Bi3 Ge2 Ni1 O18 Sb3 (P321, trigonal) was studied in r2SCAN meta-GGA, where its net magnetization equals 0.00 Bohr magnetons per atom. MnCo3B2 (Fmm2) was studied in r2SCAN meta-GGA, where its formation enthalpy equals -0.26 eV/atom. Within r²SCAN+rVV10, La5Sn3Se (P63/mcm) is found to have a volumetric mass density of 6.57 g cm⁻³, a decomposition energy (negative if stable) of -15 meV/atom, a cohesive energy of the solid of 5.06 eV/atom and an electronic density of states at the Fermi level N(EF) of 0.47 per eV per atom. Within a hydrogen-like model (on r²SCAN's band mass), F on the O site in N1 O2 Sr1 Ta1 (P212121, orthorhombic) (remark: a hydrogen-like estimate) is found to have an EC − ED of the dopant of 0.00 eV and a depth of the defect's deepest level from the nearer band edge of 0.00 eV. Sc2 Te3 (P21/m, monoclinic) was studied in DFT (PBEsol), where its formation enthalpy equals -1.21 eV/atom. Within r2SCAN meta-GGA, Co1 Fe1 Li4 N2 (P-3m1, trigonal) is found to have a mean atomic volume of 10.9 Å³ per atom. double perovskite Ba2InSbO6 was studied in HSE06 hybrid DFT, where its theoretical Eg^dir equals 2.59 eV. Be3 Co2 Si1 (P4mm, tetragonal) was studied in r2SCAN meta-GGA, where its shear modulus μ equals 122 GPa and its Young's modulus equals 301 GPa. Pd1 Se1 (P42/mmc, tetragonal) was studied in r²SCAN+rVV10, where its net magnetization equals 0.00 Bohr magnetons per atom. Ca3Sc2Si3O12 (Ia-3d) was studied in an estimate of Ce³⁺'s light (r²SCAN+U ΔSCF and a learned potential's force constants), where its predicted Stokes shift ΔS of the Ce³⁺ activator equals 0.31 eV and its estimated bandwidth of each component of the Ce³⁺ emission doublet at 300 K equals 237 meV. Within r2SCAN meta-GGA, CuIn4Nb5O20 (P-1) is found to have a B0 of 180 GPa. Within r2SCAN meta-GGA, N2 Na1 Re1 (P63/mmc, hexagonal) (elements: metals) is found to have an energy cost of the most favourable interchange of two atoms of different species of 10.90 eV.